First-principles data

Crystal; Space group; Method; Remark; Result; experimental value
Mg3MnScN4; P2/m; r2SCAN meta-GGA; -; "largest atomic moment 2.91 μB; magnetisation 0.00 T; size of the spin polarisation at Fermi level 0.00 %; lead of parallel spins over the best other order -170 meV per magnetic atom"; -
Mn2Te2Se; C2/c; r2SCAN+rVV10; -; "largest atomic moment 4.24 μB; magnetisation 0.00 T; lead of parallel spins over the best other order -107 meV per magnetic atom"; -
YMn2AlC; Cmcm; DFT (PBEsol); -; "largest atomic moment 0.89 μB; magnetisation 0.00 T; size of the spin polarisation at Fermi level 0.00 %; lead of parallel spins over the best other order -21 meV per magnetic atom"; -
Cu3SrO3; Amm2; r2SCAN meta-GGA; the magnetic order is undecided; "largest atomic moment 0.32 μB; magnetisation 0.11 T; size of the spin polarisation at Fermi level 98 %; lead of parallel spins over the best other order 1 meV per magnetic atom"; -
Mn6As2Te3; Cmme; r2SCAN+rVV10; -; "largest atomic moment 4.17 μB; magnetisation 0.00 T; lead of parallel spins over the best other order -411 meV per magnetic atom"; -
hcp Co; P63/mmc; r2SCAN meta-GGA; -; "largest atomic moment 1.89 μB; magnetisation 1.92 T; size of the spin polarisation at Fermi level 68 %; lead of parallel spins over the best other order 141 meV per magnetic atom"; ordered moment 1.71 μB (powder, for Co), saturation magnetisation 1.82 T (hcp, 298 K)
Pb5O4; C2/m; r2SCAN+rVV10; -; "largest atomic moment 0.43 μB; magnetisation 0.00 T; size of the spin polarisation at Fermi level 0.00 %; lead of parallel spins over the best other order -58 meV per magnetic atom"; -
V2SiSe5; P1; r2SCAN+rVV10; -; "largest atomic moment 1.96 μB; magnetisation 0.16 T; size of the spin polarisation at Fermi level 82 %; lead of parallel spins over the best other order -6 meV per magnetic atom"; -
Ru3ErO9; R-3m; r2SCAN meta-GGA; 4f moments left out; "largest atomic moment 1.33 μB; magnetisation 0.00 T; lead of parallel spins over the best other order -174 meV per magnetic atom"; -
PtNi; Pmma; r2SCAN meta-GGA; -; "largest atomic moment 0.99 μB; magnetisation 0.56 T; size of the spin polarisation at Fermi level 55 %; lead of parallel spins over the best other order 44 meV per magnetic atom"; Ni0.5Pt0.5 (alloy, Fm-3m): ordered moment 0.28 μB (for Ni, magnetic diffuse neutron scattering), saturation moment per atom 0.22 μB (average moment per atom)
WOs4Mn3Ba8O24; Pm-3m; r2SCAN+U; -; "largest atomic moment 4.15 μB; magnetisation 0.19 T; size of the spin polarisation at Fermi level 6 %; lead of parallel spins over the best other order -63 meV per magnetic atom"; -
Mn2YO4; R3m; r2SCAN meta-GGA; -; "largest atomic moment 3.92 μB; magnetisation 0.00 T; lead of parallel spins over the best other order -46.6 meV per magnetic atom"; -
Gd4KH3Br8; P21/m; r2SCAN meta-GGA; the magnetic order is undecided; "largest atomic moment 6.92 μB; magnetisation 0.00 T; lead of parallel spins over the best other order -21 meV per magnetic atom"; -
U2FeIr3; P63/mmc; r2SCAN meta-GGA; -; "largest atomic moment 3.07 μB; magnetisation 0.12 T; size of the spin polarisation at Fermi level 57 %; lead of parallel spins over the best other order -64 meV per magnetic atom"; -
GaIr3MnTa2Ge2; P3m1; r2SCAN meta-GGA; -; "largest atomic moment 3.63 μB; magnetisation 0.00 T; size of the spin polarisation at Fermi level 0.00 %; lead of parallel spins over the best other order -159 meV per magnetic atom"; -
Mg2MnAl2V3O19P4HF; P1; r2SCAN+U; the magnetic order is undecided; "largest atomic moment 3.87 μB; magnetisation 0.12 T; lead of parallel spins over the best other order -56 meV per magnetic atom"; -
BaCr2Te4; P-1; r2SCAN meta-GGA; the magnetic order is undecided; "largest atomic moment 3.40 μB; magnetisation 0.31 T; size of the spin polarisation at Fermi level 96 %; lead of parallel spins over the best other order 0.0 meV per magnetic atom"; -
CoWO7Se; Pbcm; r2SCAN+U+rVV10; -; "largest atomic moment 2.58 μB; magnetisation 0.00 T; lead of parallel spins over the best other order -6 meV per magnetic atom"; -
Zn2Cu3O5; P42/mmc; r2SCAN meta-GGA; -; "largest atomic moment 0.63 μB; magnetisation 0.00 T; lead of parallel spins over the best other order -24 meV per magnetic atom"; -
NiTi2NbN5; Cm; r2SCAN meta-GGA; -; "largest atomic moment 1.38 μB; magnetisation 0.00 T; lead of parallel spins over the best other order -28 meV per magnetic atom"; -
AlRu8Mn6Tc8V2Si7; Fm-3m; r2SCAN meta-GGA; -; "largest atomic moment 2.79 μB; magnetisation 0.00 T; size of the spin polarisation at Fermi level 0.00 %; lead of parallel spins over the best other order -43 meV per magnetic atom"; -
RuSr2IO6; R-3; r2SCAN meta-GGA; -; "largest atomic moment 1.38 μB; magnetisation 0.00 T; lead of parallel spins over the best other order -69 meV per magnetic atom"; -
TcNi2Mg4O8; Pmmn; r2SCAN+U; -; "largest atomic moment 1.71 μB; magnetisation 0.00 T; lead of parallel spins over the best other order -30 meV per magnetic atom"; -
Y2RuO6; P212121; r2SCAN meta-GGA; -; "largest atomic moment 1.03 μB; magnetisation 0.20 T; lead of parallel spins over the best other order 4 meV per magnetic atom"; -
WCr2O5; C2/c; r2SCAN+U; -; "largest atomic moment 2.36 μB; magnetisation 0.00 T; lead of parallel spins over the best other order -37 meV per magnetic atom"; -
MgV3Si2O8; R-3m; r2SCAN+U; -; "largest atomic moment 2.14 μB; magnetisation 0.00 T; lead of parallel spins over the best other order -288 meV per magnetic atom"; -
NbZrO4; I41md; r2SCAN meta-GGA; -; "largest atomic moment 0.47 μB; magnetisation 0.16 T; size of the spin polarisation at Fermi level 100 %; lead of parallel spins over the best other order 21.5 meV per magnetic atom"; -
Sn2WTi; P-3m1; r2SCAN meta-GGA; -; "largest atomic moment 1.36 μB; magnetisation 0.04 T; size of the spin polarisation at Fermi level 10 %"; -
MnInO5As; P21/c; r2SCAN+U+rVV10; -; "largest atomic moment 4.20 μB; magnetisation 0.00 T; lead of parallel spins over the best other order -17 meV per magnetic atom"; -
CoFe7Ta3Zr; P3m1; DFT (PBEsol); -; "largest atomic moment 1.27 μB; magnetisation 0.10 T; size of the spin polarisation at Fermi level 2 %; lead of parallel spins over the best other order -18 meV per magnetic atom"; -
V2CaP2; I4/mmm; r2SCAN meta-GGA; the magnetic order is undecided; "largest atomic moment 0.32 μB; magnetisation 0.00 T; size of the spin polarisation at Fermi level 0.00 %; lead of parallel spins over the best other order -3.6 meV per magnetic atom"; -
CrTe; P63/mmc; r2SCAN meta-GGA; -; "largest atomic moment 3.85 μB; magnetisation 0.99 T; size of the spin polarisation at Fermi level 100 %; lead of parallel spins over the best other order 53 meV per magnetic atom"; CrTe (NiAs type, P63/mmc): ordered moment 2.45 μB (for Cr), saturation magnetisation 0.31 T (293 K)